Q: What does r²SCAN+U+rVV10 give for TiOCl (No. 59)?
A: The first-order pressure coefficient of the electronic gap is -7.0 meV/GPa, the calculated volume deformation potential of the band gap aV is 0.21 eV, the calculated logarithmic volume derivative of the minimum direct bandgap is 0.38 eV, the d(log moment)/d(log volume) is 0.07 and the K is 29.9 GPa.
In experiments on it, the bulk modulus is 31 GPa (orthorhombic layered oxyhalide, ambient-pressure phase, 300 K, synchrotron x-ray powder diffraction).